1. Al2SeS, sheet: PBEsol ionization potential 6.1 eV
2. Sn2S3Se (Cm), sheet, 4 layers: PBE+D3(BJ) (remark: doubtful: the cell may not be fully relaxed) ionization potential 5.9 eV
3. ordered LiCl0.5Br0.5(11-20) (P3m1), 16.0 Å film: PBE ionization potential 7.2 eV
4. β-GaSe (P63/mmc), isolated sheet, 3 layers: LDA ionization potential 5.4 eV [lab value: GaSe (phase not stated): ionisation energy = 5.4 eV]
5. NaZnSb (P4/nmm), (100) surface, 8.9 Å film: PBE ionization potential 3.5 eV
6. MnBi2Te4 (R-3m), isolated sheet, 1 layer: optB88-vdW ionization potential 5.0 eV
7. diamond-cubic Ge(001), 7.1 Å film, hydrogen-capped: PBE+D3(BJ) ionization potential 4.9 eV
8. Mg2ZnO3(001) (I4/mmm), 6.3 Å film: LDA ionization potential 4.7 eV
9. 1T-HfSe2 (P-3m1), isolated sheet, 2 layers: PBE+D3(BJ) ionization potential 5.4 eV
10. Zn5S2Se2Te (Imm2), (010) surface, 4.0 Å film: PBEsol ionization potential 5.2 eV
11. ScPO4(100) (I-4), 8.6 Å film: r2SCAN ionization potential 7.0 eV
12. ordered Mg0.5Zn0.5O(10-10) (R-3m), 4.4 Å film: PBE ionization potential 4.2 eV
13. TiSn3S7Se, isolated sheet: r2SCAN ionization potential 6.8 eV
14. Mg2Zn2Br7Cl, isolated sheet: PBEsol+D3(BJ) ionization potential 7.2 eV
15. AlTaO4(100) (C2/m), 5.8 Å film: HSE06@PBE ionization potential 8.9 eV
16. wurtzite InN(11-20) (P63mc), 5.3 Å film: PBEsol ionization potential 5.3 eV
17. R-Nb2O5(100), 13.0 Å film: PBE ionization potential 5.8 eV [lab value: Nb2O5 (phase not stated): ionisation energy = 7.79 eV]
18. chalcopyrite AgGaSe2 (I-42d), (110) surface, 4.2 Å film: PBEsol ionization potential 6.0 eV
19. La2Si3N4O3(100) (P-421m), 11.7 Å film: WC ionization potential 4.1 eV
20. Ga2Al3P2As3(100) (Imm2), 6.0 Å film: HSE06@PBE ionization potential 5.8 eV
21. half-Heusler TiCoSb (F-43m), (110) surface, 8.3 Å film: r2SCAN ionization potential 4.4 eV
22. cubic GaP(110), 9.6 Å film: r2SCAN ionization potential 5.6 eV [lab value: ionisation energy = 6.01 eV ((110) face)]
23. ordered GaSe0.5S0.5 (P3m1), isolated sheet, 1 layer: r2SCAN (remark: doubtful) ionization potential 6.4 eV
24. Sn3SeTe2(010) (C2/m), 13.1 Å film: HSE06 ionization potential 4.7 eV